Simulation summary

crystal & symmetry & case & theory & remark & result & measured \\
\hline
TaMoN (tantalum molybdenum nitride) & P4/nmm & (110) surface, film thickness 8.7 Å & DFT-r2SCAN & - & theoretical band-gap energy 0.00 eV & - \\
Mg-Y-Hg-Tl compound MgYHgTl & F$\bar{4}$3m & (110) surface, film thickness 10.2 Å & DFT-r2SCAN & - & electron work function 3.92 eV & - \\
NbPt9Zn2 & P4/mmm & Al substituting for Zn, 1 in 4 & DFT-PBEsol & - & ΔE$_{sub}$ -1.48 eV & - \\
Lu-Ir-Al compound LuIrAl & P$\bar{6}$2m & tin replacing aluminum, Sn doping level: 11.1% & rev-vdW-DF2 & - & average DOS within approximately ±0.4 eV of the Fermi level 0.523 states/eV per atom & - \\
Tm-Al compound TmAl$_2$ & Fd$\bar{3}$m & - & DFT-PBEsol & - & lattice constant a 7.780 Å & a = 7.774 Å (powder XRD) \\
TeSe$_2$ & C2/m & two-dimensional (2D) nanosheet, 3 layers thick & HSE06+D3 & - & m$_e$* 0.24 m_0 & - \\
Pd12SnBiAs2 & P2/m & - & DFT-r2SCAN & doubtful: it includes the strain energy of another functional's geometry & E$_{mix}$ (ref. Pd$_6$BiAs and Pd$_6$SnAs, both R$\bar{3}$m) 4.423 meV/atom & - \\
CaZnO$_2$ (calcium zinc oxide) & Pnma & neutral missing oxygen atom (5-fold site), 32-site supercell, all Δμ = 0 relative to the elemental phases & r2SCAN+D3(BJ)-ATM & doubtful: it includes the strain energy of another functional's geometry & formation enthalpy 4.65 eV & - \\
Ag$_8$As (silver arsenide) & I4/mmm & lithium replacing silver (next to 11 Ag and 1 As), substitution level 1/24 & DFT-PBEsol & - & ΔE$_{sub}$ -0.68 eV & - \\
Zr-Pd-In compound Zr$_6$PdIn & Pm$\bar{3}$ & neutral missing palladium atom, 32-site supercell, all Δμ = 0 relative to the elemental phases & MS-PBEl & doubtful: it includes the strain energy of another functional's geometry & formation enthalpy 4.00 eV & - \\
φ-In$_2$Ag & - & zirconium replacing indium, substitution level 1/16 & HSEsol & - & average DOS within approximately ±0.4 eV of the Fermi level 0.375 states/eV per atom & - \\
Cu-Al-Ru compound CuAl$_2$Ru$_2$ & P4/m & - & DFT (LDA) & - & average DOS within approximately ±0.4 eV of the Fermi level 0.659 states/eV per atom & - \\
zinc metasilicate & R3m & nitrogen replacing oxygen (site 1 of 3), N doping level: 16.7% & SCAN & doubtful & theoretical largest gap near E$_F$ 0.947 eV & - \\
Y-Cu-Al compound YCuAl & P$\bar{6}$2m & neutral missing copper atom (next to 3 Al and 6 Y), 27 atoms/cell & r2SCAN+rVV10 & - & average DOS within approximately ±0.4 eV of the Fermi level 0.546 states/eV per atom & - \\
Ti3Nb2Al2 & R-3m & - & DFT-PBEsol & - & volume per atom 16.6 Å³/atom & - \\
HfPdGe & P31m & Bi substituting for Ge (next to 6 Hf and 3 Pd), 1 in 9 & WC & - & average DOS within approximately ±0.4 eV of the Fermi level 0.376 states/eV per atom & - \\
TaIrCoAl & R3m & Zn substituting for Al, 1 in 8 & DFT-HSE06 & doubtful: the moment doesn't fit the electron count, so bands are partly filled on this k-mesh & theoretical largest gap near E$_F$ 0.772 eV; theoretical energy separation between the highest filled and lowest empty states 0.000 eV; total spin moment m$_s$ of the cell 0.752 Bohr magnetons; largest local spin magnetic moment μ$_{spin}$ 1.856 Bohr magnetons & - \\
MgRh$_4$Ge$_6$ (magnesium rhodium germanide) & I$\bar{4}$2m & neutral missing germanium atom (site 2 of 2), 33-site supercell, all Δμ = 0 relative to the elemental phases & DFT-HSE06 & doubtful: it includes the strain energy of another functional's geometry & formation enthalpy 2.44 eV & - \\
Sr$_2$MgV$_2$O$_8$ (strontium magnesium vanadium oxide) & R$\bar{3}$m & - & WC & doubtful: it includes the strain energy of another functional's geometry & E$_{form}$ -2.70 eV/atom & - \\
modified spinel magnesium orthosilicate & - & bismuth replacing magnesium (site 1 of 3), substitution level 1/8 & DD-r2SCANH & doubtful & theoretical largest gap near E$_F$ 3.491 eV & undoped Mg2SiO4 (forsterite, Pnma): band gap 7.8 eV \\
Hf2Te3Se3 & Pm & - & r2SCAN+D3(BJ) & - & E$_{form}$ -0.94 eV/atom & - \\
Bi$_3$AgO$_4$Br$_2$ & Amm2 & - & DFT-HSE06 & doubtful & hole effective mass (harmonic mean over directions) 3.946 m_0 & - \\
Ti-W-Ni-Cu compound TiWNiCu & P4mm & - & DFT-r2SCAN & - & lattice constant a 2.671 Å; lattice parameter c 7.554 Å & - \\
monazite lanthanum chromate(V) & - & chlorine replacing oxygen (site 1 of 4), substitution level 1/16 & DFT-HSE06 & doubtful & theoretical largest gap near E$_F$ 2.019 eV & - \\